DFT results

Within evGW0, monoclinic sodium antimony disulfide (at the r2SCAN geometry) is found to have a theoretical band gap of 2.10 eV. In the lab, it shows a band gap of 1.73 eV (monoclinic, powder, 300 K, UV-Vis diffuse reflectance).